First-principles data

## SSe3W2, nanosheet, +2% uniaxial strain in its plane, at right angles to a shortest lattice vector
HSE06@PBE results
calculated smallest direct gap: 1.978 eV

## Ta2O5 (space group I4/mmm), at 5 GPa
PBEsol results
calculated smallest direct gap: 1.760 eV
expt.: Ta2O5 (Amm2) at ambient pressure: band gap = 4.0 eV (powder, diffuse reflectance)